DFT results

When LiCr₅S₈ (F4̄3m) is calculated with DFT-r2SCAN, the E_form is -1.06 eV/atom. When La₂Cr₃Au₉ (P4̄m2) is calculated with DFT-PBE, the E_form is -0.38 eV/atom. When La₂YbO₄I (P4/mmm) is calculated with the Hubbard-I limit (on PBEsol, with multiplets scaled to measurement), the energy to transfer an electron from the filled bands into the 4f shell is 3.4 eV and the lanthanide valence in the Hubbard-I approximation is 3. We ran DFT-PBE on holmium tetraboride (P4/mbm) (remark: 4f moments left out) and found that its magnetization M is 0.00 μ_B/atom. When Lu₂Pd₂Sn (P4/mbm) is calculated with DFT-r2SCAN, the bulk modulus B is 104 GPa. We ran r2SCANh on Li₂In₂SiTe₆ (Cc) and found that its magnetization M is 0.00 μ_B/atom. We ran DFT-PBE on stannic fluoride (I4₁22) and found that its theoretical band gap is 4.26 eV. When Lu₂ZnMnO₆ (P2₁/c) is calculated with DFT-r2SCAN, the maximum local magnetic moment is 2.50 Bohr magnetons, the spontaneous magnetization is 0.33 T and the ferromagnetic stabilization energy relative to the lowest competing magnetic order is 1 meV per magnetic atom. As measured, BiSCl (Pnma) has a density of 6.04 g/cm³ (298 K, X-ray). When demicheleite-(Cl) (bismuth thiochloride) is calculated with vdW-DF3-opt2, the mass density is 6.00 g/cc and the E_hull (compound itself excluded from the hull) is -35 meV/atom. When NaSr2IO6 (P21/c) is calculated with DFT-r2SCAN, the magnetization M is 0.00 μ_B/atom. When H₂SiO₂ (P6₁22) is calculated with DFT-r2SCAN, the E_form is -1.79 eV/atom. When CaY₂O₄ (Fd3̄m) is calculated with DFT-r2SCAN, the E_form is -3.63 eV/atom. When ZrTa₅B₄ (Amm2) is calculated with DFT-PBE, the mass density is 13.22 g/cc, the E_hull (compound itself excluded from the hull) is 38 meV/atom, the cohesive energy (E_coh) is 7.82 eV/atom and the total density of states (TDOS) at E_F is 0.36 per eV per atom. When NdSnSb₃ (C2/m) is calculated with r2SCAN+rVV10 (remark: 4f moments left out), the magnetization M is 0.00 μ_B/atom. When TlAgTe (Pnma) is calculated with an optimally tuned hybrid (PBE-based, with a spin-orbit correction), the theoretical difference between the minimum direct gap and the fundamental gap with the optimally tuned hybrid functional is 0.14 eV. When BiC₆F₃ (P1̄) is calculated with r2SCAN+rVV10, the magnetization M is 0.00 μ_B/atom. Experiment gives NaInSi2O6 (C2/c) a density of 4.13 g/cm³ (pyroxene, calculated from X-ray cell). We ran DFT-HSE06 on NaInSi₂O₆ clinopyroxene and found that its theoretical minimum vertical gap between the valence and conduction bands is 5.70 eV, its mass density is 4.11 g/cc and its E_hull (compound itself excluded from the hull) is -21 meV/atom. We ran DFT-r2SCAN on Nb₃SnH (P4₂/mmc) (element: H) and found that its binding energy averaged over all H atoms in the crystal is 0.63 eV/atom, its (V_filled − V_empty)/V_empty for H insertion is 3.4 %, its energy above competing phases after complete H removal is -69 meV/atom, its magnitude of the volume expansion relative to the H-free host is 3.4 % and its average binding energy per H atom is 0.63 eV. When Hf3Nb6Se (Cmcm) is calculated with r2SCAN+rVV10, the magnetization M is 0.00 μ_B/atom. When Y₆Fe₇Al₅ (R3̄m) is calculated with DFT-r2SCAN, the mass density is 5.34 g/cc, the cohesive energy (E_coh) is 4.38 eV/atom and the total density of states (TDOS) at E_F is 0.749 per eV per atom. We ran DFT-HSE06 on Rb₂AgIrBr₆ (Fm3̄m) and found that its theoretical band gap is 1.60 eV. We ran DFT-r2SCAN on YCd₂ (P4/mmm) and found that its mass density is 7.12 g/cc, its cohesive energy (E_coh) is 2.37 eV/atom and its total density of states (TDOS) at E_F is 0.634 per eV per atom. When Sr₂Ir₂SnC (Immm) is calculated with DFT-r2SCAN, the E_form is -0.57 eV/atom. When BaCeO3 (tetragonal perovskite) is measured, the density is 6.363 g/cm³ (theoretical density). We ran DFT-PBE on barium cerium oxide (R3̄) and found that its mass density is 5.73 g/cc, its E_hull (compound itself excluded from the hull) is 46 meV/atom and its cohesive energy (E_coh) is 6.24 eV/atom. When La₂YMn₃P₃O₃ (Pmmn) is calculated with DFT-r2SCAN, the magnetization M is 0.00 μ_B/atom. When Ba₂PoTe₄ (C2/m) is calculated with r2SCAN+rVV10, the mass density is 5.87 g/cc, the cohesive energy (E_coh) is 3.53 eV/atom and the total density of states (TDOS) at E_F is 0.215 per eV per atom. We ran DFT-r2SCAN on palladous sulfate (C2/c) and found that its magnetization M is 0.00 μ_B/atom. When Zr5Pt3B (P63/mcm) is calculated with DFT-r2SCAN, the mass density is 10.74 g/cc, the E_hull (compound itself excluded from the hull) is 66 meV/atom, the cohesive energy (E_coh) is 6.67 eV/atom and the total density of states (TDOS) at E_F is 0.84 per eV per atom. We ran r2SCAN+rVV10 on Gd(OH)3·H2O (Pmn21) (remark: the magnetic order is undecided) and found that its magnetization M is 0.00 μ_B/atom. When Bi₃SbTe₃ (R3m) is calculated with r2SCAN+rVV10, the E_form is -0.20 eV/atom. We ran r2SCAN+rVV10 on LiH5TeO6 (P1) and found that its E_form is -1.23 eV/atom. When potassium hexafluoroprotactinate(V) (P3̄1c) is calculated with DFT-r2SCAN, the E_form is -3.83 eV/atom.